Simulation summary

| Crystal | Symmetry | Case | Theory | Result | expt. |
|---|---|---|---|---|---|
| BiGe2Sb3Te8 | Pm, no. 6 | - | DFT-PBEsol | formation energy per atom -0.02 eV atom⁻¹ | - |
| CGePb2 | R3m, no. 160 | - | DFT (r2SCAN) | electronic density of states near the Fermi level (within about 0.2 eV) 0.228 states/eV per atom; mean magnitude of the group velocity on the Fermi surface 5.832 10⁵ m/s | - |
| MgGeO3 (magnesium metagermanate) | Cm, no. 8 | +1% uniaxial strain along [100] | DFT (r2SCAN) | volume per atom 10.8 Å3/atom | unstrained MgGeO3 (C2/c): volume 10.88 Å³/atom (293 K, diffraction) |
| Li-Mg-Ag compound LiMg2Ag | Fm-3m, no. 225 | - | DFT-PBE | D_calc 3.643 g/cc; mean nearest-neighbour (NN) spacing 2.892 Å; unit cell dimension a 6.679 Å; ⟨d⟩ from the Ag site to its 8 NNs 2.892 Å | - |
| gallium aluminum antimonide (GaAlSb2) | P-4m2, no. 115 | at 4 GPa | PET-OMAD-S (machine-learned potential) | volume per atom 26.9 Å3/atom | - |
| C2Ge2Si3Sn | Cm, no. 8 | - | DFT (LDA) | volume per atom 15.8 Å3/atom | - |
| alpha-quartz silicon(IV) oxide | P3221, no. 154 | +3% uniaxial strain along [0001], other dimensions held | DFT-PBE | static dielectric constant κ 4.6 | unstrained SiO2 (hexagonal, P3121): static permittivity 4.5 (at 1 MHz) |
| ScInN2 | Cmmm | - | PET-OMat-S (machine-learned potential) | volume per atom 12.3 Å3/atom | - |